First-principles data

We ran r²SCAN with the coupling to phonons on the Sr-Zn-Al compound SrZnAl3 [I4mm, no. 107] and found that its electronic heat capacity coefficient γ_el (r2SCAN functional) is 3.96 mJ/(mol K²).
We ran HSE06 hybrid DFT on K2PbO3 (potassium lead oxide) [Cmc2_1, no. 36] (remark: without LO-TO splitting) and found that its top zone-centre optical mode is 612 cm⁻¹.
When trigonal Rb2GeF6 is calculated with r²SCAN+rVV10 (remark: without LO-TO splitting), the top zone-centre optical mode is 608 cm⁻¹.
We ran r2SCAN meta-GGA on FeBi2 [I4/mcm] and found that its formation energy is 0.36 eV/atom.
We ran HSE06 hybrid DFT on double perovskite Ba2YSbO6 [Fm-3m] and found that its computed E_gap is 5.73 eV.
We ran r2SCAN meta-GGA on L10 CuAu [P4/mmm, no. 123] and found that its computed E_gap is 0.00 eV.
When L12 ScAl3 is calculated with PBEsol, Reuss's bound at 300 K, the Reuss lower bound on the bulk modulus at T = 300 K from GGA-PBEsol is 87 GPa. Experiment gives ScAl3 (Pm-3m) a bulk modulus of 91.5 GPa (L12 ordered cubic, 298 K).
When NbRuSb [F-43m] is calculated with HSE06+D3, the volume per atom is 18.5 Å³/atom.